| Crystal | Symmetry | Case | Theory | Remark | Result | measured |
|---|---|---|---|---|---|---|
| Nb3Al5 | #47 | biaxial ε_∥ = +0.75%, (001) plane | PBEsol | - | lattice parameter along the a axis 3.865 Å; cell parameter along the b axis 4.052 Å; lattice parameter c 8.251 Å; theoretical density 5.316 g/cm3; average nearest-neighbor distance 2.752 Å; shortest Al nearest-neighbour distance 2.705 Å | - |
| YTiCoNi | #26 | - | SevenNet-0 (machine-learned potential) | - | Voigt–Reuss–Hill shear modulus 20.12 GPa; Young's modulus (Voigt–Reuss–Hill average) 56.88 GPa | - |
| ordered SnS0.5Se0.5 | #31 | - | r2SCAN | doubtful: it includes the strain energy of another functional's geometry | heat of formation -0.46 eV atom⁻¹ | - |
| HfCrSb2 | #164 | +2% biaxial strain parallel to (0001), zero out-of-plane strain | LDA | - | electronic DOS in a window of about ±0.4 eV centered on the Fermi energy 0.597 states/eV per atom; largest atomic spin magnetic moment 2.946 μB; energy relative to the unstrained structure 11.56 meV/atom; ⟨σ_∥⟩ (tension positive) 4.131 GPa | - |
| FeCrSiGe | #4 | - | r2SCAN | - | electronic DOS in a window of about ±0.2 eV centered on the Fermi energy 0.646 states/eV per atom; spin polarisation near the Fermi level 29.66 %; largest atomic spin magnetic moment 1.880 μB | - |
| matlockite-type SrFCl | #129 | biaxial ε_∥ = -2.4%, (001) plane | PBEsol | - | lattice parameter along the a axis 3.994 Å; lattice parameter c 7.102 Å; theoretical density 4.166 g/cm3; average nearest-neighbor distance 2.652 Å; shortest F nearest-neighbour distance 2.461 Å; longest F–X distance (X = first-shell neighbor) 2.461 Å | unstrained SrFCl (P4/nmm): a = 4.126, c = 6.958 Å |
| MgZn6Se7 | #160 | biaxial ε_∥ = -0.8%, (0001) plane | PBE+D3(BJ) | - | hole effective mass m_h* harmonically averaged over directions 0.285 m₀ | - |
| orthorhombic La2TiO5 | - | - | PBE | - | longest La–X distance (X = first-shell neighbor) 2.579 Å | - |